Simulation summary

With PBEsol, we obtain for HfWO5 (Amm2, #38) (remark: without LO-TO splitting) a top optical phonon of 904 cm-1.
With SevenNet-0 (machine-learned potential), we obtain for NiIn2 (P4/mmm) (remark: without LO-TO splitting) a top optical phonon of 190 cm-1.
With mBJ, we obtain for AuHg2GaTe4 (I-42m, #121) (remark: doubtful: so small a gap may close between the k-points) a theoretical band gap of 0.02 eV.
Calculations on ordered Zn0.5Hg0.5TiO3 (R3, #146) with MACE-MPA-0 (machine-learned potential) yield a bulk modulus of 147 GPa.
Calculations on BaAg2GeSSe3 (P1, #1) with PET-OMat-S (machine-learned potential) yield an energy of formation of -0.74 eV/atom.
Calculations on francium astatide (Pm-3m, #221) with r2SCANh yield a theoretical band gap of 3.69 eV.
Experiment gives unstrained Mg2SiO4 (forsterite, Pnma) a size of the birefringence of 0.035 (at 589 nm). Experiment gives unstrained Mg2SiO4 (olivine) a refractive index of 1.651 (at 589 nm, mean index). Calculations on dimagnesium silicate (Fd-3m, #227) (-3.6% biaxial strain in the (001) plane) with AM05 yield a lowest optical phonon at the zone centre (negative if imaginary) of 191.0 cm⁻¹, a mean electronic relative permittivity of 3.015, a long-wavelength refractive index (mean over directions) of 1.736 and a birefringence (extraordinary less ordinary index) of 0.028.
With MACE-MPA-0 (machine-learned potential), we obtain for ZrNiSi (P4/nmm) an elastic constant C44 of 93.37 GPa, a Poisson's ratio (Hill average) of 0.263, a longitudinal speed of sound in a polycrystal of 6.761 km/s, a transverse speed of sound in a polycrystal of 3.833 km/s and an elastic Debye temperature of 510.8 K.
With Stillinger-Weber (force field), we obtain for Hg3ZnS3Se (Pm) an elastic Debye temperature of 213.3 K.
In experiments on In0.5Al0.5P (alloy, F-43m), the smallest direct gap is 2.61 eV (film, 6e+17 carriers per cm³, p-type cladding layer in laser structure, photoreflectance). With LDA, we obtain for ordered In0.5Al0.5P (P-4m2, #115) (+3% biaxial strain in the (100) plane) a theoretical smallest direct gap of 0.976 eV.
With DD-r2SCANH, we obtain for yttrium selenide fluoride (P63/mmc, #194) a theoretical band gap of 3.13 eV.
With SevenNet-l3i5+D3(BJ) (machine-learned potential), we obtain for lanthanum yttriate (P-6m2, #187) a volume of 20.4 Å³/atom.
Calculations on LiNi2P2 (I4/mmm, #139) (+4.5% biaxial strain in the (001) plane, other dimensions held) with r²SCAN (remark: without LO-TO splitting) yield a top optical phonon of 390 cm-1.
Measurements on FeAs2 (Pnnm) at ambient pressure find a volume of 15.24 Å³/atom (diffraction). Calculations on iron diarsenide (Pnnm, #58) (at 8 GPa) with LDA yield a volume of 13.8 Å³/atom.
Calculations on AlN (P42/mnm) (-2% biaxial strain in the (110) plane) with PET-MAD-S 1.6+D3(BJ) (machine-learned potential) yield an energy relative to the unstrained cell of 12.59 meV/atom and a mean in-plane stress, positive in tension of -9.680 GPa.
With OFR2, we obtain for MgZnTe2 (Pmc21) (+2.4% biaxial strain in the (100) plane, other dimensions held) an energy relative to the unstrained cell of 10.52 meV/atom and a mean in-plane stress, positive in tension of 2.319 GPa.
Measurements on unstrained TiO2 (anatase, I41/amd) find a smallest direct gap of 3.5 eV. With SCAN0, we obtain for titanium(IV) oxide(B) (C2/m, #12) (+1% uniaxial strain along [010], other dimensions held) a theoretical smallest direct gap of 5.614 eV.
In experiments on NbB2 (P6/mmm), a = 3.09, c = 3.3 Å (hexagonal) and the density is 6.97 g/cm³ (hexagonal). Calculations on hexagonal niobium diboride with r²SCAN yield a lattice constant a of 3.103 Å, a lattice constant c of 3.322 Å, a density of 6.867 g/cm³ and a mean distance to the nearest neighbour of 2.009 Å.
With PBEsol, we obtain for CaNi3ZnAl (P2/m, #10) (-1% uniaxial strain along [100]) (remark: without LO-TO splitting) a top optical phonon of 378 cm-1.
Calculations on InAl2As3 (P3m1) with r2SCAN-L yield an energy of formation of -0.49 eV/atom.
With PET-MAD-S 1.6 (machine-learned potential), we obtain for Cd3Sb2 (P-3m1, #164) a bulk modulus of 45 GPa.
With r²SCAN, we obtain for In4AsPSb2 (I-4) a volume of 30.9 Å³/atom.
With PBEsol, we obtain for Y2NBi (P4/nmm) (+2% biaxial strain in the (110) plane, other dimensions held) (remark: without LO-TO splitting) a top optical phonon of 489 cm-1.
With HSE06+D3, we obtain for hexagonal gallium monotelluride (P63/mmc, #194) (-1.2% uniaxial strain along [1-100]) a lowest optical phonon at the zone centre (negative if imaginary) of 13.33 cm⁻¹.
With HSE06, we obtain for IrCuAl2 (P63mc) a theoretical band gap of 0.00 eV.
With r²SCAN, we obtain for BeZn3S2Se2 (Cmm2) (+1% biaxial strain in the (001) plane) a lowest optical phonon at the zone centre (negative if imaginary) of 83.74 cm⁻¹, a mean electronic relative permittivity of 5.744 and a long-wavelength refractive index (mean over directions) of 2.397.
Calculations on ordered Ba0.25Sr0.75C2 (C2, #5) with TASK (remark: doubtful) yield a hole mass (harmonic mean over directions) of 4.390 m_e.
Calculations on Ba2ScZrO6 (Fm-3m, #225) with LDA yield a lowest optical phonon at the zone centre (negative if imaginary) of 35.64 cm⁻¹.
With PET-OMAD-S (machine-learned potential), we obtain for HfAlC2 (P4/mmm, #123) a volume of 11.3 Å³/atom.
Calculations on Zr3IrRhNiAl3 (P-6) with PET-OMat-S (machine-learned potential) yield a volume of 16.9 Å³/atom.
With PET-OMAD-S (machine-learned potential), we obtain for B2PBi (R3m, #160) a bulk modulus of 116 GPa.
Calculations on RbMgScCl6 (P312, #149) with PBEsol yield a lowest optical phonon at the zone centre (negative if imaginary) of 55.51 cm⁻¹, a mean electronic relative permittivity of 2.736, a long-wavelength refractive index (mean over directions) of 1.654 and a birefringence (extraordinary less ordinary index) of -0.102.